PBE+D3 run on K2CdH2Br2 (P4/mmm) finished: hole effective mass mh* harmonically averaged over directions = 0.501 mₑ
SevenNet-l3i5 (machine-learned potential) run on Cu2Co3Ni3 (P-4m2) finished: volume per atom = 11.1 A^3/atom
rev-vdW-DF2 run on AgInClBr (Amm2), uniaxial strain ∥ [100]: -1.5%, transverse dimensions constant finished: mean NN distance = 2.778 angstrom, min. Ag–1NN distance = 2.615 angstrom, longest Ag bond length in the first coordination shell = 2.838 angstrom
DFT (PBEsol) run on Ca2Si2AsP2Br3 (Cm) finished: volume per atom = 25.7 A^3/atom
DFT (PBEsol) run on Cs2MnCoI6 (P-3m1) finished: density of states N(E) averaged over approximately EF ± 0.2 eV = 0.695 states/eV per atom, spin polarization around the Fermi energy = 99.82 %, largest on-site spin moment = 4.487 μB
DFT (PBEsol) run on zinc blende InP (F-43m), +1.2% isotropic strain within the (001) plane finished: theoretical bandgap = 0.43 eV; vs observed: unstrained InP (zincblende, F-43m): band gap 1.42 eV
DFT (PBE) run on MgIn3 (P4/mmm), optimized from a Cmmm geometry finished: incompressibility = 36 GPa
LAK run on ordered Sc0.5In0.5N (R-3m) finished: hole effective mass mh* harmonically averaged over directions = 0.446 mₑ
rev-vdW-DF2 run on γ-GeTe (Pnma) finished: volume per atom = 27.0 A^3/atom; vs observed: GeTe (Fm-3m): volume 26.81 Å³/atom (diffraction)
DFT (PBEsol) run on rutile HfO2 finished: volume per atom = 12.5 A^3/atom; vs observed: HfO2 (P21/c): volume 11.53 Å³/atom (diffraction)
PET-OMat-S+D3(BJ) (machine-learned potential) run on ordered In0.5Ga0.5Se (P63mc) finished: single-crystal elastic constant C44 = 8.81 GPa, Voigt-Reuss-Hill Poisson ratio ν_VRH = 0.276
DFT (PBE) run on RuCo4Si10 (Immm), -1.5% isotropic strain within the (001) plane finished: longest Co bond length in the first coordination shell = 2.331 angstrom, out-of-plane strain normal to (001) = 1.569 %